First-principles data

## Ca2SnSe4 [Cmmm]
r2SCAN+rVV10 results
E_form: -1.47 eV atom⁻¹

## Hf3Al2 [P42/mnm]
r2SCAN meta-GGA results
E_form: -0.38 eV atom⁻¹

## Ca3BiN (calcium bismuth nitride) [P6_3/mmc]
r2SCAN+rVV10 results
E_form: -1.24 eV atom⁻¹

## Y2GeTe4 [C2/m]
r2SCAN+rVV10 results
E_form: -1.15 eV atom⁻¹

## YInTe2 (yttrium indium telluride) [R-3m]
HSE06 hybrid DFT results
E_form: -1.15 eV atom⁻¹

## PdSnF6 (palladium tin fluoride) [R-3]
r2SCAN meta-GGA results
E_form: -2.23 eV atom⁻¹

## Sr2V3O8 [C2/m]
r2SCAN+U results
E_form: -2.81 eV atom⁻¹

## Mg2Co3Si (magnesium cobalt silicide) [P6_3/mmc]
r2SCAN meta-GGA results
E_form: -0.20 eV atom⁻¹

## Y2Sc2Tl2O (yttrium scandium thallium oxide) [I4/mmm]
HSE06 hybrid DFT results
E_form: -1.27 eV atom⁻¹

## Sr3Mo2O9 (strontium molybdenum oxide) [R-3c]
r2SCAN meta-GGA results
E_form: -2.74 eV atom⁻¹

## V4SiC2 [Cmcm]
r2SCAN meta-GGA results
E_form: -0.61 eV atom⁻¹

## V12Ge3Sb [Pmmm]
DFT (PBEsol) results
E_form: -0.35 eV atom⁻¹

## triclinic CaSi2O5
r2SCAN meta-GGA results
E_form: -3.12 eV atom⁻¹
experiment: formation enthalpy = -2483 kJ/mol, or -3.217 eV per atom (by high-temperature oxide melt calorimetry)

## Sc6InS3 (scandium indium sulfide) [P2_1/m]
r2SCAN meta-GGA results
E_form: -1.33 eV atom⁻¹

## Ce3CoC4 (cerium cobalt carbide) [P-1]
r2SCAN meta-GGA results
E_form: -0.31 eV atom⁻¹

## LiSn4Se5 [C2/m]
r2SCAN+rVV10 results
E_form: -0.58 eV atom⁻¹

## intermetallic HfBi [Cmcm]
rev-vdW-DF2 results
E_form: -0.21 eV atom⁻¹

## aragonite-type strontium carbonate
r2SCAN meta-GGA results
E_form: -2.46 eV atom⁻¹
experiment: formation enthalpy = -2.5291 eV/atom (298 K)

## BiTeSe4 [P2/m]
rev-vdW-DF2 results
E_form: -0.08 eV atom⁻¹

## Rb3GdBr6 (rubidium gadolinium bromide) [C2/c]
r2SCAN meta-GGA results
E_form: -2.10 eV atom⁻¹

## Sr4GeN4 [P2_1/c]
r2SCAN meta-GGA results
E_form: -0.79 eV atom⁻¹

## intermetallic Ba2PtIn3 [Cm]
r2SCAN meta-GGA results
E_form: -0.69 eV atom⁻¹

## intermetallic YCd4 [I4/m]
r2SCAN+rVV10 results
E_form: -0.20 eV atom⁻¹

## In4Bi3As (indium bismuth arsenide) [P-43m]
DFT (PBEsol) results
E_form: 0.02 eV atom⁻¹